We ran MS0 on In₂CrTeO₈(010) surface (space group Cmmm) (10.3 Å thin film) and found that its magnetic moment is 0.17 μB per atom.
When Cu-site Pt (next to 4 Al, 1 Cu and 3 Ni) in Ni₃Cu₃Al₂ (space group R3m) (1 in every 12 substituted) is calculated with rMS-RPBEl (remark: doubtful: it includes the strain energy of another functional's geometry), the substitution energy is -0.95 eV.
We ran GGA-PBEsol on MnCoAl₂ (space group Fm3̄m) and found that its density of states within about 0.4 eV of the Fermi level is 1.040 states/eV per atom, its spin polarisation near the Fermi level is -71.47 % and its largest spin moment on one atom is 1.488 μB.
We ran r²SCAN on MgRhNiIn(110) surface (space group F4̄3m) (8.8 Å thin film) and found that its density of states within about 0.2 eV of the Fermi level is 0.500 states/eV per atom.
We ran r²SCAN on CaY₂O₂(100) surface (space group I4/mmm) (9.7 Å thin film) and found that its surface energy is 0.82 J/m².
When Se-site Cl in Co₂AuSe₄ (space group I4₁/amd) (1 in every 16 substituted) is calculated with PET-OMat-S (machine-learned potential), the substitution energy is -0.21 eV.
When Ag-site Lu in chalcopyrite silver indium telluride (1 in every 8 substituted) is calculated with r²SCAN+SOC, the substitution energy is -0.45 eV.
We ran PET-OMat-S+D3(BJ) (machine-learned potential) on zircon-type dysprosium vanadate and found that its volume is 13.5 Å³ per atom. When it is measured, the volume is 13.42 Å³/atom (diffraction).
We ran SG4 on Bi substituting for P in Zr5Sn3P (space group P63/mcm) (1 in 4) (remark: doubtful: it includes the strain energy of another functional's geometry) and found that its substitution energy is 3.39 eV.
When CoPt₂Cu(112̄0) surface (space group R3m) (5.3 Å thin film) is calculated with HSE, the work function is 4.97 eV.
We ran r²SCAN on Ir2GeB2 (space group I4/mmm) and found that its density of states within about 0.4 eV of the Fermi level is 0.347 states/eV per atom.
We ran GGA-PBEsol on a neutral vanadium-site vacancy (site 2 of 4) in CaV₄O₈ (space group P1) (26-atom simulation cell) (remark: doubtful: it relaxed to a cell whose proportions differ from the given one's by over 8%) and found that its density of states within about 0.4 eV of the Fermi level is 0.425 states/eV per atom, its spin polarisation near the Fermi level is 73.62 %, its net spin moment of the cell is 7 μB and its largest spin moment on one atom is 1.069 μB.